{"compound": "ScSbI6", "system": "2D sheet", "method": "PET-OMat-S (machine-learned potential)", "remark": "without LO-TO splitting", "highest Γ-point phonon frequency [cm⁻¹]": 217}
{"compound": "Al4SbP3", "space_group": "P-43m", "system": "+1% uniaxial strain along [001]", "method": "DFT-PBEsol", "remark": "without LO-TO splitting", "highest Γ-point phonon frequency [cm⁻¹]": 404}
{"compound": "CdSiN2", "space_group": "R3m", "method": "PET-OMAD-S (machine-learned potential)", "remark": "without LO-TO splitting", "highest Γ-point phonon frequency [cm⁻¹]": 1065}
{"compound": "Ag-In compound AgIn", "space_group": "P4/mmm", "system": "(100) plane strained biaxially by -1%", "method": "DFT-PBEsol", "remark": "without LO-TO splitting", "highest Γ-point phonon frequency [cm⁻¹]": 127}
{"compound": "barium disilicide", "space_group": "P-3m1", "system": "with the lattice vectors of CaSi2", "method": "DFT-PBEsol", "remark": "without LO-TO splitting", "highest Γ-point phonon frequency [cm⁻¹]": 532, "expt.": "BaSi2 (orthorhombic, Pnma): highest zone-centre phonon = 486 cm⁻¹ (film, Raman microscopy)"}
{"compound": "ordered In0.5Al0.5N", "space_group": "P3m1", "method": "DFT-PBEsol", "remark": "without LO-TO splitting", "highest Γ-point phonon frequency [cm⁻¹]": 707}
{"compound": "rock salt strontium sulfide", "system": "uniaxially strained by +3% along [001]", "method": "DFT-PBEsol", "remark": "without LO-TO splitting", "highest Γ-point phonon frequency [cm⁻¹]": 189, "expt.": "unstrained SrS (Fm-3m): zone-centre TO phonon = 185 cm⁻¹"}
{"compound": "tantalum diselenide", "system": "2D sheet", "method": "MACE-MPA-0 (machine-learned potential)", "remark": "without LO-TO splitting", "highest Γ-point phonon frequency [cm⁻¹]": 235}
{"compound": "NiMg3Si2O8", "space_group": "Pmc21", "method": "rigid-ion Morse (force field)", "remark": "without LO-TO splitting", "highest Γ-point phonon frequency [cm⁻¹]": 913}
{"compound": "tetragonal BTO", "space_group": "P4mm", "system": "(110) plane strained biaxially by +2%", "method": "rigid-ion Morse (force field)", "remark": "doubtful; without LO-TO splitting", "highest Γ-point phonon frequency [cm⁻¹]": 640, "expt.": "unstrained BaTiO3 (P4mm): highest zone-centre phonon = 515 cm⁻¹ (single crystal, Raman)"}
{"compound": "Al4P2AsSb", "space_group": "Pmm2", "system": "(010) plane strained biaxially by -3%", "method": "DFT-PBEsol", "remark": "without LO-TO splitting", "highest Γ-point phonon frequency [cm⁻¹]": 430}
{"compound": "half-Heusler MgLiP", "space_group": "F-43m", "system": "uniaxially strained by +0.5% along [110]", "method": "DFT-PBEsol", "remark": "without LO-TO splitting", "highest Γ-point phonon frequency [cm⁻¹]": 348}